DFT-r2SCAN predicts that ordered Zr₀.₂₅Ti₀.₇₅GeSi [C222] has a density of states within about 0.4 eV of the Fermi level of 0.328 states/eV per atom and an energy of mixing from TiGeSi and ZrGeSi in the F222 structure of 16.77 meV/atom.
DFT-PBE predicts that Co₃NiAl₄ [Im3̄m] has a lattice constant a of 5.731 Å.
DFT-PBE predicts that the (110) surface of B2 LuAu [Pm-3m] (20.0 Å film) has a surface energy of 1.0 J/m².
DFT-PBEsol gives MgZn₂Te₃(112̄0) surface [P3m1] (slab thickness = 6.5 Å) a surface energy of 0.3 J/m².
PET-MAD-S 1.6 (machine-learned potential) gives a neutral P vacancy in Ta2AsP [Imm2] (36-atom cell, from the pure elements) a defect formation energy of 4.5 eV.
DFT-PBEsol predicts that MgSiAsP [I2₁2₁2₁] has an energy of formation of -0.3 eV per atom.
optB88-vdW gives TaMoN₂(101̄0) surface [P3̄m1] (slab thickness = 7.5 Å) a work function of 4.6 eV.
DFT-PBEsol gives L11 NiCu [R-3m] a density of states within about 0.2 eV of the Fermi level of 0.905 states/eV per atom, a mean Fermi velocity of 3.327 10⁵ m/s and a largest spin moment on one atom of 0.000 μB.
DFT-PBEsol gives B2 NiMn(110) surface [Pm3̄m] (slab thickness = 8.1 Å) a density of states within about 0.2 eV of the Fermi level of 0.647 states/eV per atom, a spin polarisation near the Fermi level of -19.86 % and a largest spin moment on one atom of 3.664 μB.
DFT-PBE predicts that TiWTa₄Al₁₈ [Cmmm] has a density of states within about 0.4 eV of the Fermi level of 0.227 states/eV per atom.
MACE-MPA-0+D3(BJ) (machine-learned potential) predicts that Bi₃SbSe₂Te₄ [Pm] has a lowest optical phonon at the zone centre (negative if imaginary) of 42.07 cm⁻¹.
Experimentally, NaS (P-62m) has a = 7.629, c = 5.394 Å (X-ray rotation and powder photographs) and a density of 2.01 g/cm³ (α, Na2O2 type). DFT-PBEsol gives alpha-sodium disulfide [P6̄2m] a lattice constant a of 7.594 Å, a lattice constant c of 5.267 Å, a density of 2.085 g/cm³, a mean distance to the nearest neighbour of 2.505 Å and a shortest distance between two atoms of 2.135 Å.